DFT results

Within PBEsol, SrBaB2S5 [P1] is found to have an average volume per atom of 25.9 Å³ per atom. In experiments on unstrained Mg2SiO4 (Fd-3m), the volume is 9.36 Å³/atom (diffraction). Within rigid-ion Morse (force field), ringwoodite (Mg2SiO4) (biaxial ε∥ = +1%, (110) plane) is found to have an average volume per atom of 9.8 Å³ per atom. Within MS0, AgPN2 [I-42d] (external pressure of 8 GPa) is found to have an average volume per atom of 10.6 Å³ per atom. Within WC, RuWTiC [P-6m2] is found to have an average volume per atom of 12.5 Å³ per atom. Within r2SCAN, AlGaNAs [P222_1] (biaxial ε∥ = -1%, (010) plane) is found to have an average volume per atom of 15.9 Å³ per atom. MnCdSe2 [Pmm2] was studied in PBE0 (remark: not the ground state), where its average volume per atom equals 27.5 Å³ per atom. Nb2Zr3MoN6 [P-6m2] was studied in r2SCAN+SOC, where its average volume per atom equals 11.2 Å³ per atom. Within HSE12, Ag2CdSe4 [I41/a] is found to have an average volume per atom of 23.1 Å³ per atom. Zn2Be2MgS5 [R3m] was studied in PBEsol+D3(BJ), where its average volume per atom equals 17.3 Å³ per atom. Within LDA, AlSCl [P3m1] is found to have an average volume per atom of 22.1 Å³ per atom. Pt2PdSrO6 [Cmmm] (biaxial ε∥ = +3%, (100) plane) was studied in SOGGA, where its average volume per atom equals 12.5 Å³ per atom. Within PET-MAD-S 1.6 (machine-learned potential), Hg4S2SeTe [R3m] is found to have an average volume per atom of 29.2 Å³ per atom.